First-principles data

We ran r2SCAN+D3 on spinel zinc chromite (remark: with HSE06's ε∞) and found that its maximum Gamma-point phonon wavenumber with the LO-TO correction is 723 cm⁻¹.
We ran BLYP on ErPdSb (#216) (remark: 4f levels left out) and found that its calculated E_gap is 0.24 eV. When it is measured, the band gap is 0.28 eV (polycrystal, Arrhenius slope of high-temperature resistivity).
When dimanganese silicate (Mn2SiO4) (#62) is calculated with DFT-HSE06, the Debye temperature is 521 K. As measured, it has a Debye temperature of 535 K (300 K, from elastic constants).
We ran OFR2 on rutile manganous fluoride and found that its longitudinal sound velocity is 5.72 km/s, its transverse speed of sound is 2.55 km/s and its Debye temperature is 353 K. Experiment gives it a longitudinal speed of sound of 5.779 km/s (rutile, 300 K, Hill average of single-crystal constants, pulse ultrasonic), a transverse speed of sound of 2.76 km/s (rutile, polycrystal) and a Debye temperature of 402.7 K (rutile, 300 K, from elastic constants, Hill average of single-crystal constants, pulse ultrasonic).
We ran r2SCAN+rVV10 on Magnéli phase tetravanadium heptoxide and found that its spin moment per V atom is 1.28 μ_B.
When chalcopyrite magnesium silicon diphosphide (#122) is calculated with DFT-r2SCAN, the heat of formation is -0.53 eV per atom.
We ran r2SCANh on orthorhombic strontium zirconium trioxide (#62) and found that its volume per atom is 13.8 Å³ per atom. In experiments on it, the volume is 13.79 Å³/atom (diffraction).
When NaYbS2 (#166) is calculated with DFT-PBEsol, the heat of formation is -1.61 eV per atom.
We ran r2SCAN+rVV10 on 211 MAX phase vanadium aluminium carbide and found that its elastic constant C33 is 353 GPa, its elastic constant C44 is 161 GPa and its elastic constant C66 is 134 GPa.
We ran HSE06+D3 on wurtzite beryllium monoxide and found that its ε_s is 6.7. Experiment gives BeO (P63mc) a static permittivity of 6.6.
We ran optB88-vdW on NiSO4·H2O (#15) and found that its heat of formation is -1.20 eV per atom.
When Ag8SiS6 (#33) is calculated with DFT-PBE (remark: it relaxed far from the starting structure), the volume per atom is 20.5 Å³ per atom. Measurements on it find a volume of 19.59 Å³/atom (diffraction).
We ran vdW-DF-cx on rock-salt ZrC (Fm-3m) and found that its heat of formation is -0.99 eV per atom. Experiment gives ZrC (Fm-3m) a formation enthalpy of -47.7 kcal/mol (298 K).
We ran DFT (LDA) on Na3Si17 (Fd-3m) and found that its lattice parameter a is 14.592 Å. In experiments on Na3Si17 (Fd-3m), a = 14.717 Å (single crystal, X-ray diffraction from).
When Rh2Si (Pnma) is calculated with r2SCAN-L, the total magnetic moment per atom is 0.00 μ_B/atom.
We ran revPBE on elemental silicon-I and found that its TO phonon wavenumber at the Brillouin zone centre is 500 cm⁻¹ and its ω_LO(q → 0) is 500 cm⁻¹. Experimentally, it has a zone-centre TO phonon of 15.53 THz (diamond) and a zone-centre LO phonon of 64 meV (298 K).
When LuNiSi3 (#65) is calculated with vdW-DF3-opt2, the lattice parameter a is 3.904 Å, the cell length b is 20.845 Å and the c-axis length is 3.896 Å.
When dinickel orthosilicate (Ni2SiO4) (#227) is calculated with RPBE (remark: in its own antiferromagnetic order), the total magnetic moment per atom is 0.00 μ_B/atom.
When KIn(TeO3)2 (Pnma) is calculated with PBE0, the volume per atom is 16.7 Å³ per atom. Experimentally, KIn(TeO3)2 (Pnma) has a volume of 16.01 Å³/atom (298 K, diffraction).
We ran DFT-PBE on rock-salt baria and found that its lattice parameter a is 5.574 Å. Experiment gives it a = 5.52 Å (powder, X-ray diffraction).
We ran vdW-DF2 on Sc5Pb3 (#193) and found that its volume per atom is 26.0 Å³ per atom. Measurements on it find a volume of 23.90 Å³/atom (diffraction).
When Zn2PN3 (#36) is calculated with DFT-PBE, the volume per atom is 10.8 Å³ per atom.
We ran DFT-PBEsol on inverse spinel cupric ferrite (#74) and found that its lattice parameter a is 5.668 Å, its cell length b is 5.715 Å and its c-axis length is 8.762 Å.
We ran optB86b-vdW on α-cuprous azide and found that its calculated minimum direct band gap is 1.07 eV. In the lab, it shows a band gap of 4.17 eV.